DFT results

r2SCAN run on Li3NbTe4 (space group P-43m) finished: volume = 37 Å³ per atom
r2SCAN run on CsRuP2O8 (space group P-3, trigonal) finished: volume = 16 Å³ per atom
r2SCAN+rVV10 run on HgCs2Cl4 (space group P2_1/m, monoclinic) finished: volume = 34 Å³ per atom [experiment: HgCs2Cl4 (Pnma): volume = 35.38 Å³/atom (diffraction)]
r2SCAN+rVV10 run on SrNaSb (space group F-43m, cubic) finished: volume = 37 Å³ per atom
r2SCAN+rVV10 run on InCsI3 (space group R-3, rhombohedral) finished: volume = 45 Å³ per atom
PBE run on Chevrel-phase Mo6SrS8 finished: volume = 19 Å³ per atom [experiment: volume = 18.84 Å³/atom (diffraction)]
PBE run on titanite (TiCaSiO5) (space group C2/c, monoclinic) finished: volume = 12 Å³ per atom [experiment: volume = 11.43 Å³/atom (diffraction)]
r2SCAN run on Th2Lu2O7 (space group Fd-3m, cubic) finished: volume = 14 Å³ per atom
r2SCAN+U run on Cr5Li13O18 (space group C2/c, monoclinic) finished: volume = 8 Å³ per atom
r2SCAN+rVV10 run on Sr2CsBr5 (space group I4/mcm, tetragonal) finished: volume = 34 Å³ per atom
r2SCAN+D4 run on GaOBr (space group Pca2_1, orthorhombic) finished: volume = 21 Å³ per atom
r2SCAN run on Ru6Zr2B (space group Fm-3m, cubic) finished: volume = 14 Å³ per atom
HSE06 run on elpasolite AlKCs2F6 (space group Fm-3m, cubic) finished: volume = 18 Å³ per atom
r2SCAN run on B33 AlZr finished: volume = 20 Å³ per atom
r2SCAN run on SnZrSrBaO6 (space group F-43m, cubic) finished: volume = 14 Å³ per atom
r2SCAN run on CdNi(CN)4 (space group Immm) finished: volume = 17 Å³ per atom
PBE run on WB (space group P213) finished: volume = 11 Å³ per atom [experiment: WB (I41/amd): volume = 10.27 Å³/atom (diffraction)]
r2SCAN+rVV10 run on Mo2AlKO8 (space group P-3m1, trigonal) finished: volume = 15 Å³ per atom
PBE run on Ti3CeN5 (space group Cmcm, orthorhombic) finished: volume = 11 Å³ per atom
r2SCAN+U run on Mn2SnO4 (space group Fd-3m) finished: volume = 12 Å³ per atom
PBE run on MgCN2 (space group I-42d) finished: volume = 14 Å³ per atom
r2SCAN+U run on perovskite YTiO3 (space group Pnma) finished: volume = 12 Å³ per atom [experiment: volume = 11.47 Å³/atom (127 K, diffraction)]
PBE run on InPd2Hf2Sb (space group I-42d, tetragonal) finished: volume = 22 Å³ per atom
r2SCAN run on Au2ZnNa2Te3 (space group P6_3mc, hexagonal) finished: volume = 27 Å³ per atom
r2SCAN+rVV10 run on PdRb4C16Br6 (space group Cm, monoclinic) finished: volume = 19 Å³ per atom
r2SCAN run on BeCuOs2Hf3 (space group I4mm, tetragonal) finished: volume = 16 Å³ per atom
r2SCAN+rVV10 run on PbLiOBr (space group Pnma, orthorhombic) finished: volume = 22 Å³ per atom
r2SCAN+rVV10 run on ScNaCs2Cl6 (space group R-3m, rhombohedral) finished: volume = 29 Å³ per atom
r2SCAN+U run on Mn2NiTeO6 (space group R3, rhombohedral) finished: volume = 11 Å³ per atom
HSEsol run on elpasolite BiAgCs2Br6 finished: volume = 35 Å³ per atom
HSEsol run on Rb2Pt3S4 (space group Fmmm) finished: volume = 25 Å³ per atom [experiment: volume = 25.59 Å³/atom (diffraction)]
r2SCAN run on Al2CaNa2Si2B12 (space group I4/mmm, tetragonal), no spin finished: volume = 12 Å³ per atom